the barium aluminum hafnium oxide BaAl2HfO6 (P4/mmm) was studied in r²SCAN, where its mean electron mass equals 0.58 m_e. Within PBE+D3(BJ), a 2D sheet of bismuth sulfide (Bi2S3) is found to have an ionization energy of 6.43 eV. Within SCAN, the tantalum molybdenum nitride TaMoN2 (Imm2) is found to have a volume of 10.4 Å³/atom. Within r²SCAN, VHfZrNbO8 (I-4) (external pressure of 1.5 GPa) is found to have a lattice constant a of 4.988 Å, a lattice constant c of 10.33 Å, a density of 6.997 g/cm³, a mean distance to the nearest neighbour of 1.951 Å, a shortest distance from O to its first shell of neighbours of 1.889 Å and a longest distance from O to its first shell of neighbours of 2.267 Å. silica (SiO2) (Fd-3m) (+1.2% axial strain in the [001] direction) was studied in B3LYP, where its theoretical smallest direct gap equals 7.315 eV. As measured, unstrained SiO2 (P42/mnm) has an optical gap of 8.75 eV (single crystal, 290 K, optical absorption threshold). Within WC, tantalum trialuminide (TaAl3) (Cmmm) (fixed TaW3 cell) is found to have a density of states within about 0.2 eV of the Fermi level of 0.459 states/eV per atom and a mean Fermi velocity of 6.713 10⁵ m/s. intermetallic CaCd2 (Imma) was studied in PBEsol, where its theoretical band gap equals 0.00 eV. intermetallic Mn2CuAuIn8 (P422) (+2% axial strain in the [110] direction) was studied in PBE, where its net moment equals 0.02 μB/atom. InGa5SbAs5 (P3m1) ((0001) plane strained biaxially by +2%) was studied in PET-MAD-S 1.6+D3(BJ) (machine-learned potential), where its volume equals 25.1 Å³/atom. Within r²SCAN, GaBNAs (Pmn21) (fixed GaBNP cell) is found to have a mean distance to the nearest neighbour of 1.759 Å and a mean distance from the As site to its 3 nearest neighbours of 2.023 Å. Ge3SnTi2O9 (P4/mmm) was studied in PBE, where its volume equals 12.2 Å³/atom. Within SevenNet-0 (machine-learned potential), awaruite (FeNi3) (+1% axial strain in the [001] direction) is found to have an energy relative to the unstrained cell of 0.318 meV/atom and a uniaxial stress, positive in tension of 0.950 GPa. Within PBE, the sodium zinc hafnium oxide Na2ZnHfO4 (C2/m) is found to have an energy of formation of -2.35 eV/atom. Within PBEsol, the lead tin selenide PbSn4Se5 (I4/mmm) ((001) plane strained biaxially by +2.4%) is found to have a lattice constant a of 4.328 Å, a lattice constant c of 29.79 Å, a density of 6.411 g/cm³, a mean distance to the nearest neighbour of 2.960 Å, a shortest distance from Sn to its first shell of neighbours of 2.938 Å and a longest distance from Sn to its first shell of neighbours of 3.060 Å. the lanthanum bismuth aluminum oxide LaBiAl2O6 (Fm-3m) was studied in SevenNet-l3i5 (machine-learned potential), where its energy of formation equals -2.66 eV/atom. Within r²SCAN, intermetallic Mg5LaY4 (P4/mmm) (-1.5% axial strain in the [100] direction) is found to have a density of states within about 0.2 eV of the Fermi level of 1.135 states/eV per atom.